We ran r²SCAN on HfMoSn₂S₈ (C2/m) and found that its average volume per atom is 23 Å3/atom. When RhCo₃Ag₃Cu (P4̄m2) is calculated with SevenNet-l3i5 (machine-learned potential), the average volume per atom is 14 Å3/atom. We ran r²SCAN on CaScAl6 (P4/mmm) and found that its average volume per atom is 18 Å3/atom. We ran GGA-PBEsol on MnCu₁₄Sn (P4/mmm) and found that its average volume per atom is 12 Å3/atom. We ran optPBE-vdW on Cu₆InSn (P6̄m2) (-0.75% (0001) biaxial strain) and found that its average volume per atom is 15 Å3/atom. When Hf₂Co (I4/mcm) is calculated with HSE06, the average volume per atom is 18 Å3/atom. When NiAg (Pmma) is calculated with GGA-PBEsol, the average volume per atom is 13 Å3/atom. We ran r²SCAN on Pd₅Zn₃ (Cmmm) (-3% (010) biaxial strain) and found that its average volume per atom is 14 Å3/atom. When AlAs (Pa-3) is calculated with PET-OMat-S (machine-learned potential), the average volume per atom is 22 Å3/atom. Experiment gives AlAs (F-43m) a volume of 22.67 Å³/atom (diffraction). We ran CHGNet 0.3.0 (machine-learned potential) on cubic CsPbCl₃ (Pm3̄m) and found that its average volume per atom is 38 Å3/atom. When it is measured, the volume is 35.22 Å³/atom (diffraction). We ran PET-OMat-S (machine-learned potential) on KS (P6̄2m) and found that its average volume per atom is 31 Å3/atom. We ran r2SCAN+SOC on Ti2PtCuAl2 (P-6m2) (-2.4% uniaxial strain along [1-100]) and found that its average volume per atom is 15 Å3/atom.